Computed values

r2SCAN+rVV10 run on In2SnTe in I-42d finished: lattice thermal conductivity along the a axis at 300 K from the Boltzmann transport equation with r2SCAN = 4.12 W/m-K, b-axis lattice thermal conductivity at 300 K from the Boltzmann transport equation with r2SCAN = 4.12 W/m-K, c-axis κ_lat at 300 K from first-principles Boltzmann transport (r²SCAN) = 3.66 W/m-K, thermal-conductivity-weighted median phonon mean free path at 300 K from r2SCAN BTE calculations = 100.8 nm, direction-averaged phonon thermal conductivity of the isotopically pure crystal at 300 K from the Boltzmann transport equation with r2SCAN = 3.99 W/m-K, four-phonon scattering fraction for heat-carrying modes at 300 K from the Boltzmann transport equation with r2SCAN = 22.0 %
r2SCAN meta-GGA run on Mg₃ZnS₄ in P4̄3m finished: lattice thermal conductivity along the a axis at 300 K from the Boltzmann transport equation with r2SCAN = 17.72 W/m-K, b-axis lattice thermal conductivity at 300 K from the Boltzmann transport equation with r2SCAN = 17.72 W/m-K, c-axis κ_lat at 300 K from first-principles Boltzmann transport (r²SCAN) = 17.72 W/m-K, thermal-conductivity-weighted median phonon mean free path at 300 K from r2SCAN BTE calculations = 70.3 nm, direction-averaged phonon thermal conductivity of the isotopically pure crystal at 300 K from the Boltzmann transport equation with r2SCAN = 18.65 W/m-K, 4-phonon to total scattering rate ratio τ_4ph⁻¹/τ_tot⁻¹ for heat-carrying modes at 300 K (r2SCAN) = 9 %
r2SCAN meta-GGA run on Zn₂Si₂AsP₃ in C2 finished: lattice thermal conductivity along the a axis at 300 K from the Boltzmann transport equation with r2SCAN = 23.65 W/m-K, b-axis lattice thermal conductivity at 300 K from the Boltzmann transport equation with r2SCAN = 20.55 W/m-K, c-axis κ_lat at 300 K from first-principles Boltzmann transport (r²SCAN) = 24.73 W/m-K, thermal-conductivity-weighted median phonon mean free path at 300 K from r2SCAN BTE calculations = 432.5 nm, direction-averaged phonon thermal conductivity of the isotopically pure crystal at 300 K from the Boltzmann transport equation with r2SCAN = 23.89 W/m-K, four-phonon scattering fraction for heat-carrying modes at 300 K from the Boltzmann transport equation with r2SCAN = 5.5 %
r2SCAN+rVV10 run on wurtz-stannite Li₂CdSnS₄ finished: lattice thermal conductivity along the a axis at 300 K from the Boltzmann transport equation with r2SCAN = 7.48 W/m-K, b-axis lattice thermal conductivity at 300 K from the Boltzmann transport equation with r2SCAN = 3.12 W/m-K, c-axis κ_lat at 300 K from first-principles Boltzmann transport (r²SCAN) = 5.44 W/m-K, thermal-conductivity-weighted median phonon mean free path at 300 K from r2SCAN BTE calculations = 81.4 nm, direction-averaged phonon thermal conductivity of the isotopically pure crystal at 300 K from the Boltzmann transport equation with r2SCAN = 5.49 W/m-K, Γ_4ph/Γ_total of heat-carrying phonons (r2SCAN+vdW, 300 K) = 12.7 %
r2SCAN meta-GGA run on thortveitite (Sc₂Si₂O₇) finished: lattice thermal conductivity along the a axis at 300 K from the Boltzmann transport equation with r2SCAN = 9.82 W/m-K, b-axis lattice thermal conductivity at 300 K from the Boltzmann transport equation with r2SCAN = 8.97 W/m-K, c-axis κ_lat at 300 K from first-principles Boltzmann transport (r²SCAN) = 9.84 W/m-K, thermal-conductivity-weighted median phonon mean free path at 300 K from r2SCAN BTE calculations = 36.7 nm, direction-averaged phonon thermal conductivity of the isotopically pure crystal at 300 K from the Boltzmann transport equation with r2SCAN = 9.56 W/m-K, four-phonon scattering fraction for heat-carrying modes at 300 K from the Boltzmann transport equation with r2SCAN = 16.4 %; vs experimental value: thermal conductivity = 9.3 W/(m K) (polycrystal, 295 K, steady-state thermoreflectance)
r2SCAN meta-GGA run on ZnTe in F-43m finished: lattice thermal conductivity along the a axis at 300 K from the Boltzmann transport equation with r2SCAN = 18.97 W/m-K, b-axis lattice thermal conductivity at 300 K from the Boltzmann transport equation with r2SCAN = 18.97 W/m-K, c-axis κ_lat at 300 K from first-principles Boltzmann transport (r²SCAN) = 18.97 W/m-K, thermal-conductivity-weighted median phonon mean free path at 300 K from r2SCAN BTE calculations = 459.8 nm, direction-averaged phonon thermal conductivity of the isotopically pure crystal at 300 K from the Boltzmann transport equation with r2SCAN = 19.78 W/m-K, 4-phonon to total scattering rate ratio τ_4ph⁻¹/τ_tot⁻¹ for heat-carrying modes at 300 K (r2SCAN) = 23.3 %; vs experimental value: thermal conductivity = 0.18 W/(cm K) (300 K, lattice part)
r2SCAN+rVV10 run on orthorhombic BiTaO₄ finished: lattice thermal conductivity along the a axis at 300 K from the Boltzmann transport equation with r2SCAN = 4.03 W/m-K, b-axis lattice thermal conductivity at 300 K from the Boltzmann transport equation with r2SCAN = 2.78 W/m-K, c-axis κ_lat at 300 K from first-principles Boltzmann transport (r²SCAN) = 2.67 W/m-K, thermal-conductivity-weighted median phonon mean free path at 300 K from r2SCAN BTE calculations = 7.2 nm, direction-averaged phonon thermal conductivity of the isotopically pure crystal at 300 K from the Boltzmann transport equation with r2SCAN = 3.17 W/m-K, four-phonon scattering fraction for heat-carrying modes at 300 K from the Boltzmann transport equation with r2SCAN = 12.2 %
r2SCAN meta-GGA run on zabuyelite (Li₂CO₃) in C2/c finished: lattice thermal conductivity along the a axis at 300 K from the Boltzmann transport equation with r2SCAN = 7.85 W/m-K, b-axis lattice thermal conductivity at 300 K from the Boltzmann transport equation with r2SCAN = 6.70 W/m-K, c-axis κ_lat at 300 K from first-principles Boltzmann transport (r²SCAN) = 4.13 W/m-K, thermal-conductivity-weighted median phonon mean free path at 300 K from r2SCAN BTE calculations = 28.9 nm, direction-averaged phonon thermal conductivity of the isotopically pure crystal at 300 K from the Boltzmann transport equation with r2SCAN = 6.50 W/m-K, four-phonon scattering fraction for heat-carrying modes at 300 K from the Boltzmann transport equation with r2SCAN = 36.6 %; vs experimental value: thermal conductivity = 1.463 W/(m K) (solid)
r2SCAN meta-GGA run on CdZnSeS in R3m finished: lattice thermal conductivity along the a axis at 300 K from the Boltzmann transport equation with r2SCAN = 5.41 W/m-K, b-axis lattice thermal conductivity at 300 K from the Boltzmann transport equation with r2SCAN = 5.41 W/m-K, c-axis κ_lat at 300 K from first-principles Boltzmann transport (r²SCAN) = 5.76 W/m-K, thermal-conductivity-weighted median phonon mean free path at 300 K from r2SCAN BTE calculations = 113.9 nm, direction-averaged phonon thermal conductivity of the isotopically pure crystal at 300 K from the Boltzmann transport equation with r2SCAN = 5.62 W/m-K, four-phonon scattering fraction for heat-carrying modes at 300 K from the Boltzmann transport equation with r2SCAN = 22.8 %
r2SCAN meta-GGA run on BaCrTeO₆ in C2 (remark: without scattering by spins) finished: lattice thermal conductivity along the a axis at 300 K from the Boltzmann transport equation with r2SCAN = 4.00 W/m-K, b-axis lattice thermal conductivity at 300 K from the Boltzmann transport equation with r2SCAN = 3.81 W/m-K, c-axis κ_lat at 300 K from first-principles Boltzmann transport (r²SCAN) = 2.23 W/m-K, direction-averaged phonon thermal conductivity of the isotopically pure crystal at 300 K from the Boltzmann transport equation with r2SCAN = 3.36 W/m-K, lattice thermal conductivity along the most conductive direction at 300 K (BTE, r2SCAN) = 4.00 W/m-K
r2SCAN meta-GGA run on MgHfO3 in R3c finished: lattice thermal conductivity along the a axis at 300 K from the Boltzmann transport equation with r2SCAN = 11.34 W/m-K, b-axis lattice thermal conductivity at 300 K from the Boltzmann transport equation with r2SCAN = 11.34 W/m-K, c-axis κ_lat at 300 K from first-principles Boltzmann transport (r²SCAN) = 13.55 W/m-K, thermal-conductivity-weighted median phonon mean free path at 300 K from r2SCAN BTE calculations = 71.6 nm, direction-averaged phonon thermal conductivity of the isotopically pure crystal at 300 K from the Boltzmann transport equation with r2SCAN = 12.17 W/m-K, four-phonon scattering fraction for heat-carrying modes at 300 K from the Boltzmann transport equation with r2SCAN = 4.0 %
r2SCAN+D4 run on SiSeS in P2₁/c finished: lattice thermal conductivity along the a axis at 300 K from the Boltzmann transport equation with r2SCAN = 1.17 W/m-K, b-axis lattice thermal conductivity at 300 K from the Boltzmann transport equation with r2SCAN = 2.96 W/m-K, c-axis κ_lat at 300 K from first-principles Boltzmann transport (r²SCAN) = 5.98 W/m-K, four-phonon scattering fraction for heat-carrying modes at 300 K from the Boltzmann transport equation with r2SCAN = 15.0 %, thermal-conductivity-weighted median phonon mean free path at 300 K from r2SCAN BTE calculations = 21.2 nm, direction-averaged phonon thermal conductivity of the isotopically pure crystal at 300 K from the Boltzmann transport equation with r2SCAN = 3.32 W/m-K
r2SCAN meta-GGA run on Ba₃Sn₂ in P4₃2₁2 finished: lattice thermal conductivity along the a axis at 300 K from the Boltzmann transport equation with r2SCAN = 0.72 W/m-K, b-axis lattice thermal conductivity at 300 K from the Boltzmann transport equation with r2SCAN = 0.72 W/m-K, c-axis κ_lat at 300 K from first-principles Boltzmann transport (r²SCAN) = 0.71 W/m-K, thermal-conductivity-weighted median phonon mean free path at 300 K from r2SCAN BTE calculations = 17.9 nm, direction-averaged phonon thermal conductivity of the isotopically pure crystal at 300 K from the Boltzmann transport equation with r2SCAN = 0.72 W/m-K, four-phonon scattering fraction for heat-carrying modes at 300 K from the Boltzmann transport equation with r2SCAN = 7.1 %
r2SCAN meta-GGA run on BaY2PdO5 in P4/mbm finished: lattice thermal conductivity along the a axis at 300 K from the Boltzmann transport equation with r2SCAN = 2.87 W/m-K, b-axis lattice thermal conductivity at 300 K from the Boltzmann transport equation with r2SCAN = 2.87 W/m-K, c-axis κ_lat at 300 K from first-principles Boltzmann transport (r²SCAN) = 3.88 W/m-K, thermal-conductivity-weighted median phonon mean free path at 300 K from r2SCAN BTE calculations = 9.2 nm, direction-averaged phonon thermal conductivity of the isotopically pure crystal at 300 K from the Boltzmann transport equation with r2SCAN = 3.23 W/m-K, four-phonon scattering fraction for heat-carrying modes at 300 K from the Boltzmann transport equation with r2SCAN = 9.7 %
r2SCAN+rVV10 run on MgPdTe in F-43m (remark: without scattering by electrons; metallic, and in good metals electrons carry most of the heat; the lattice part leaves out scattering by electrons, so may be too high) finished: lattice thermal conductivity along the a axis at 300 K from the Boltzmann transport equation with r2SCAN = 5.41 W/m-K, b-axis lattice thermal conductivity at 300 K from the Boltzmann transport equation with r2SCAN = 5.41 W/m-K, c-axis κ_lat at 300 K from first-principles Boltzmann transport (r²SCAN) = 5.41 W/m-K, direction-averaged phonon thermal conductivity of the isotopically pure crystal at 300 K from the Boltzmann transport equation with r2SCAN = 5.50 W/m-K, lattice thermal conductivity along the most conductive direction at 300 K (BTE, r2SCAN) = 5.41 W/m-K
r2SCAN+rVV10 run on Cd₄SiSe₆ in Cc finished: lattice thermal conductivity along the a axis at 300 K from the Boltzmann transport equation with r2SCAN = 1.00 W/m-K, b-axis lattice thermal conductivity at 300 K from the Boltzmann transport equation with r2SCAN = 0.85 W/m-K, c-axis κ_lat at 300 K from first-principles Boltzmann transport (r²SCAN) = 1.03 W/m-K, thermal-conductivity-weighted median phonon mean free path at 300 K from r2SCAN BTE calculations = 75.9 nm, direction-averaged phonon thermal conductivity of the isotopically pure crystal at 300 K from the Boltzmann transport equation with r2SCAN = 0.98 W/m-K, four-phonon scattering fraction for heat-carrying modes at 300 K from the Boltzmann transport equation with r2SCAN = 22.9 %